DFT results

| crystal | space group | case | method | result | experimental value |
|---|---|---|---|---|---|
| Mn-Rh-Al compound Mn3RhAl4 | P4/mmm | - | r2SCAN | ΔE_f -0.5 eV per atom | - |
| copper chloride (CuCl4) | P-1 | - | r2SCAN+rVV10 | crystallographic density D_x 2.90 g/cm3; formation energy with respect to competing phases 53 meV atom⁻¹; cohesive energy 2.39 eV per atom | - |
| lithium europium fluoride (LiEuF3) | P63/m | - | HSE06 | calculated lowest direct bandgap 4.14 eV; crystallographic density D_x 6.11 g/cm3 | - |
| Bi2TiO5 | I4mm | - | rev-vdW-DF2 | ΔE_f -1.9 eV per atom | - |
| AgTcO(PO4) | Pna21 | - | r2SCAN | maximum local magnetic moment 1.29 μ_B; saturation magnetization 0.00 T; energetic preference for ferromagnetism over the lowest-lying alternative ordering -279 meV per magnetic atom | - |
| SrAc2P2 | P4/nmm | - | r2SCAN | total magnetic moment per atom 0.0 μB per atom | - |
| cesium cadmium telluride (Cs2CdTe2) | Ibam | - | PBE | crystallographic density D_x 4.42 g/cm3; formation energy with respect to competing phases -44 meV atom⁻¹; cohesive energy 2.32 eV per atom | - |
| RbAuI2 | I-42m | - | r2SCAN+rVV10 | total magnetic moment per atom 0.0 μB per atom | - |
| vanadium tungsten gallium carbide (V4WGaC4) | P-6m2 | - | r2SCAN | cell volume per atom 10 Å³/atom | - |
| strontium aluminum nitride (Sr3AlN3) | P63/m | - | HSE06 | cell volume per atom 19 Å³/atom | - |
| cesium lithium fluoride (CsLi4F5) | I41/amd | - | r2SCAN+rVV10 | crystallographic density D_x 3.74 g/cm3; cohesive energy 4.24 eV per atom | - |
| BiCrTeO6 | P-31c | - | PBE | calculated E_gap 0.9 eV | - |
| Cr2OS2 | Pbcn | - | the learned potential PET-OMATPES, at its own relaxed structure and not DFT's | equilibrium volume predicted by a machine-learned interatomic potential 14.01 Å³/atom; ML-potential energy of formation for structures optimised with the same potential -1.448 eV per atom; MLIP energy above competing phases (MLIP-relaxed structures) 122 meV atom⁻¹ | - |
| WCl4 | P-1 | - | r2SCAN+U+rVV10 | cell volume per atom 25 Å³/atom | - |
| potassium sodium iron chloride (K3NaFeCl6) | C2/m | - | PBEsol+DMFT at 600 K | magnetic-ion share of the DOS at whichever edge of that gap has the smaller share 87 % | - |
| As2SeS2 | Cmc21 | - | r2SCAN | ε_inf 7.20 | - |
| Li4SbS2I3 | P21 | - | HSE06 | calculated lowest direct bandgap 2.89 eV | - |
| zircon-type praseodymium orthovanadate | - | - | r2SCAN | ΔE_f -3.2 eV per atom | - |
| KLaMnWO6 | P21/m | - | r2SCAN+rVV10 | cell volume per atom 13 Å³/atom | - |
| Cs3ScCl6 | Fm-3m | - | r2SCAN+rVV10 | calculated lowest direct bandgap 4.64 eV | - |
| NaV7O8 | Fmm2 | - | r2SCAN | maximum local magnetic moment 2.10 μ_B; saturation magnetization 0.00 T; energetic preference for ferromagnetism over the lowest-lying alternative ordering -328 meV per magnetic atom | - |
| Ti2Fe2Ru2SnSb | R-3m | - | a learned potential, on a structure that the potential relaxed and DFT didn't | MLIP-relaxed volume (no DFT relaxation) 14.48 Å³/atom; energy of formation ΔE_f from a machine-learned interatomic potential at the geometry optimized with that potential rather than DFT -0.397 eV per atom; MLIP energy above competing phases (MLIP-relaxed structure, no DFT relaxation) 82 meV atom⁻¹ | - |
| V-Os compound VOs | Pm-3m | spin polarization neglected | PBE | ΔE_f -0.2 eV per atom | - |
| Rb2CuSbBr6 | I4/m | - | HSEsol | calculated E_gap 1.4 eV | - |
| Nb2AsTe2 | R-3m | - | r2SCAN+rVV10 | ΔE_f -0.5 eV per atom | - |
| calcium rhenium boride (CaRe2B6) | Immm | - | PBE | G 155 GPa; E 383 GPa | - |
| Hf2GeO6 | C2/c | - | PBE | cell volume per atom 11 Å³/atom | - |
| calcium manganese germanide (CaMnGe) | P4/nmm | - | r2SCAN | cell volume per atom 21 Å³/atom | volume = 21.53 Å³/atom (diffraction) |
| Lu2MgSe4 | Fd-3m | start: r²SCAN | GW (G₀W₀@r2SCAN) | calculated E_gap 3.0 eV | - |
| yttrium rhodium germanide (Y4Rh7Ge6) | I4/mmm | - | r2SCAN | ΔE_f -0.9 eV per atom | - |
| scandium titanium carbide (ScTi4C5) | I4/m | - | PBE | total magnetic moment per atom 0.0 μB per atom | - |
| MnAs2O6 | P-31m | double counting: following, kelvin: 600 | PBEsol+DMFT at 600 K | magnetic-ion contribution to the states at the poorer edge of the DMFT gap (0 if there is no gap or a wide band sets it) 0.0 %; mean long-time local moment on manganese in dynamical mean-field theory 4.9 μ_B | - |